Calculated properties

L12 scandium trialuminide, H interstitial (H_i) by r2SCAN → binding energy of a single interstitial H atom -0.74 eV, excess volume of the cell with one added H atom over the pristine cell 2.6 Å³, ΔM_tot of the cell on adding one H atom 0.00 μB
Gd4Si2O7Se3 in I41/amd by r2SCAN → calculated E_gap 2.1 eV
Fe3Zn in No. 221 by r2SCAN → atomic volume 12 A^3/atom
Ba3SiO5 in I4/mcm by G0W0@r2SCAN (with r2SCAN's spin-orbit coupling added) → smallest direct bandgap in single-shot GW (G₀W₀) with spin–orbit effects 5.69 eV, calculated direct QP gap minus fundamental QP gap (G_0W_0, SOC included) 0.03 eV
CaCo2As2 in No. 139 by r2SCAN → bulk modulus B_0 92 GPa
Be8Ge7CAs4P12 in No. 1 by r2SCANh → atomic volume 17 A^3/atom
Ga7AlO12 in No. 2, (110) face by r2SCAN+rVV10 → electron affinity χ from a semilocal functional 3.95 eV, ionization potential (semilocal DFT) 7.20 eV
Sc2ZnO in No. 166, (10-17) face by r2SCAN → surface energy σ 1.2 J/m^2
Ca3Au5 in No. 189 by r2SCAN → density 10.08 g cm⁻³, E_compound − E_competing phases -10 meV/atom, E_coh 3.72 eV per atom, electronic DOS g(E_F) 0.30 per eV per atom
Rh2Zn3Sn2 in P63/mmc by r2SCAN → bulk modulus B_0 125 GPa
HfW2O8 in P213 by r2SCAN+rVV10 → CB to CB+1 separation ΔE at the CBM k-point 0.01 eV, minimum energy spacing between the highest and second-highest valence bands near the band edge 0.00 eV, hole effective mass in the lightest direction 6.95 m₀, largest principal effective mass of holes 6.95 m₀, energy separation between the VBM and the opposite-spin valence band edge 0.00 eV, vertical energy spacing from the valence band edge to the next band below 0.00 eV
Ge2SiO6 in Ibam by HSE06 → calculated E_g (direct) 5.94 eV, calculated band gap with SOC 5.90 eV
LiIn in Fd-3m, (311) surface by PBEsol → surface energy σ 0.7 J/m^2
monoclinic strontium metaniobate by HSE06 → calculated E_g (direct) 4.53 eV; vs observed: band gap = 4.18 eV (powder, UV-vis diffuse reflectance absorption edge)
Ca5Ni17Ge8 in No. 38 by r2SCAN, from the Fermi surface → average plasma frequency ω_p 2.44 eV
Sr8HgBi5 in I-4 by r2SCAN+rVV10 (remark: with most of the surface rearranged) → elongation of the equilibrium crystal shape 1.04, flatness of the equilibrium crystal shape 1, Wulff area fraction of the main facet family 32 %, weighted surface energy γ̄ (Wulff shape) 0.64 J/m^2, E_f of a 5 nm nanoparticle -0.848 eV per atom, ECS sphericity 0.97